| Compound | Space group | Functional | Remark | Result | experiment |
|---|---|---|---|---|---|
| tetragonal ordered Ti0.5Zr0.5O2 | P-4m2 | vdW-DF-cx | - | computed smallest direct gap 2.420 eV | Ti0.5Zr0.5O2 (alloy, Pbcn): band gap 3.65 eV (diffuse reflectance at room temperature) |
| NaW2O4 | Fd-3m | GGA-PBEsol | doubtful: the cells may be in different spin or electronic states, so their differences needn't come from the stated change | density of states within about 0.4 eV of the Fermi level 0.679 states/eV per atom | - |